Crystal, Symmetry, Theory, Remark, net magnetic moment μ [μB/atom], observed
kagome Fe3Sn2, -, r2SCAN+rVV10, -, 1.4, "net moment 1.26 μB/atom (roughly, at 5 K, by magnetometry, on a single crystal)"
MnPdO4, P2_1/c, r2SCAN+U, -, 0.0, -
Mn2Co21B6, Fm-3m, DFT (r2SCAN), -, 1.3, -
Li2GeTeO6, R3, DFT (r2SCAN), -, 0.0, -
Hf2Zr3In3, Immm, DFT (r2SCAN), -, 0.0, -
AuSe (gold monoselenide), C2/m, DFT (r2SCAN), -, 0.0, -
GdAgTe2, P-42_1m, hybrid DFT (HSE06), the magnetic order is undecided, 0.0, -
Fe2ReAl, P4/mmm, DFT (r2SCAN), -, 0.0, -